DFT results

Q: What does DFT (PBE) give for MgCoO2 (space group Pmc21) (remark: not the ground state; doubtful: it includes the strain energy of another functional's geometry)?
A: The ΔE_f is -1.5 eV per atom.

Q: What does DFT (PBEsol) give for Ba4Ti3O10 (space group Cmce) (-2.25% strain applied along the [010] axis)?
A: The a-axis length is 5.656 Å, the unit cell dimension b is 5.524 Å, the cell parameter along the c axis is 29.37 Å, the crystal density is 6.174 g/cm³, the mean nearest-neighbor separation is 2.144 Å and the distance from barium to the closest atom in its first coordination shell is 2.734 Å.

Task: estimate the DFT (PBE) result for CdIn2GeO6 (space group P-6m2) (at 16 GPa).
Answer: a-axis length 3.436 Å, cell parameter along the c axis 11.91 Å, crystal density 6.965 g/cm³ and mean nearest-neighbor separation 1.969 Å

Task: estimate the PET-OMat-S (machine-learned potential) result for Sb2S2Te (space group I4/mmm).
Answer: average volume per atom 26 Å^3/atom

Q: What does DFT (PBE) give for MgGeSb2 (space group Pna21)?
A: The hole effective mass (harmonic mean over directions) is 0.102 m0.

Q: What does GW (G₀W₀@PBE) give for ScInAl2N4 (space group P3m1) (-2.25% biaxial strain in the (11-20) plane, other dimensions held)?
A: The calculated minimum vertical band gap is 2.807 eV.

Q: What does DFT (LDA) give for RuNiGeSi (space group Pmn21)?
A: The average volume per atom is 13 Å^3/atom.

Task: estimate the DFT (PBE) result for ZnS (space group R3m) (shear strain of +1.5% between the [11-20] and [0001] directions).
Answer: CBM effective mass 0.17 m0
Measurements on unstrained ZnS (F-43m) find an electron mass of 0.2 m_e (infrared cyclotron resonance in pulsed fields).